DFT results

cubic ScLu4LiS8 [F-43m, cubic]; PBEsol; mass density: 5.209 g/cm^3; average nearest-neighbor distance ⟨d_NN⟩: 2.501 Å; lattice constant a: 10.87 Å; ⟨d_NN⟩ (Sc site, 4-fold coordination): 2.457 Å
cubic Sn2Sc2O7 [Fd-3m, cubic], at 6 GPa; PET-OMat-S (machine-learned potential); V/N: 12 A^3/atom
rhombohedral AlLa5O9 [R3, rhombohedral]; WC; heat of formation: -3.4 eV/atom
InB3P4 [P-43m]; MACE-MPA-0 (machine-learned potential); V/N: 15 A^3/atom
Y2ScGaN4 [R3m]; PBEsol; static ε_r: 59
hexagonal ZrSeTe [P-6m2, hexagonal], -1% uniaxial strain along [11-20]; LDA; V/N: 26 A^3/atom
monoclinic In2ScYN4 [Pm, monoclinic], +3% biaxial strain in the (001) plane, other dimensions held; PBEsol; average electron effective mass: 0.17 mₑ
trigonal InAg2Ni [P3m1, trigonal]; RPBE; minimum optical phonon frequency ω_min at the Γ point (imaginary modes negative): 51.25 cm⁻¹
monoclinic CSi2N4 [P2_1/m, monoclinic], +2% uniaxial strain along [010]; LDA; energy difference ΔE with respect to the unstrained lattice: 5.559 meV atom⁻¹; uniaxial stress σ (positive in tension): 9.768 GPa
tetragonal AlGaMgSe4 [I-4, tetragonal], at 2 GPa; PBEsol; V/N: 24 A^3/atom
monoclinic NbCrNaS4 [P2/m, monoclinic]; PET-OMat-S (machine-learned potential); shear modulus (VRH average): 23.08 GPa; VRH Young's modulus: 58.38 GPa; VRH Poisson's ratio: 0.265; v_L (polycrystal): 4.630 km s⁻¹; polycrystalline transverse sound velocity: 2.619 km s⁻¹; θ_D from the mean sound velocity: 314.9 K
skutterudite CoSb3; SCAN; V/N: 23 A^3/atom [measured: volume = 23.05 Å³/atom (diffraction)]
orthorhombic InScN2 [Pmmm, orthorhombic]; B3LYP; calculated bandgap energy: 2.7 eV
cubic CoMo2 [Fm-3m, cubic]; EAM (force field) (remark: doubtful: the cell is unstable against strain in DFT); bulk modulus K: 160 GPa
HfCrAlC [P63mc]; PET-OMat-S (machine-learned potential); shear modulus (VRH average): 104.6 GPa; VRH Young's modulus: 252.0 GPa; elastic constant C11: 267.7 GPa; elastic constant C12: 69.54 GPa; elastic constant C13: 84.12 GPa; elastic constant C33: 270.2 GPa
orthorhombic MoW2 [Cmme, orthorhombic], +2.4% biaxial strain in the (001) plane; EAM (force field); V/N: 16 A^3/atom
monoclinic BiSbSeTe2 [P2_1/m, monoclinic], +0.8% biaxial strain in the (010) plane; PBE+D3(BJ); minimum optical phonon frequency ω_min at the Γ point (imaginary modes negative): 37.87 cm⁻¹
ZrMoPtSe6 [R3]; PBE (remark: doubtful: it includes the strain energy of another functional's geometry); heat of formation: -0.6 eV/atom
rhombohedral Cd2SeTe [R3m, rhombohedral]; BLYP; bulk modulus K: 35 GPa
ZrRuSi2 [Pmc21]; PBE; N(E) within ~0.2 eV of E_F: 0.468 states/eV per atom
monoclinic Sc2O3 [C2/m, monoclinic]; PBE; heat of formation: -3.4 eV/atom [measured: Sc2O3 (Ia-3): formation enthalpy = -1909.9 kJ/mol (298 K)]
monoclinic Sn2Ge2SSe3 [Pm, monoclinic], -1% biaxial strain in the (001) plane; r2SCAN+rVV10; maximum distance from Se to its first-shell neighbors: 2.759 Å; strain perpendicular to the (001) plane: 0.527 %
SnSi4C5 [P3m1], +3% uniaxial strain along [11-20]; PET-OMAD-S+D3(BJ) (machine-learned potential); V/N: 11 A^3/atom
hexagonal CrNbN2 [P-6m2, hexagonal]; PBEsol (remark: doubtful: it includes the strain energy of another functional's geometry); heat of formation: -0.9 eV/atom
orthorhombic PtZrSi [Pnma, orthorhombic]; PBE; maximum distance from Zr to its first-shell neighbors: 3.503 Å
B2PN, freestanding sheet, +3% biaxial strain in its plane; PBEsol; EA: 3.4 eV
B2 HgLi; PBE; V/N: 19 A^3/atom [measured: volume = 17.76 Å³/atom (diffraction)]
Ga5AlN6 [Cm], +3% biaxial strain in the (100) plane; PBE; calculated lowest direct bandgap: 1.564 eV
orthorhombic Te2Nb2O9 [Fdd2, orthorhombic]; PBE; average electron effective mass: 1.14 mₑ
orthorhombic Cs2TeSe2 [Cmc2_1, orthorhombic], -0.8% uniaxial strain along [010]; PBE; direction-averaged hole mass m_h (harmonic mean): 1.648 mₑ; energy difference ΔE with respect to the unstrained lattice: 0.216 meV atom⁻¹; uniaxial stress σ (positive in tension): -0.160 GPa
orthorhombic GaInTe2 [I222, orthorhombic], -2% biaxial strain in the (010) plane; PBE (remark: doubtful: the gap is so narrow that the bands may be crossed or inverted); calculated lowest direct bandgap: 0.054 eV
Co2PtSi6 [P-3m1]; MACE-MPA-0 (machine-learned potential); V/N: 14 A^3/atom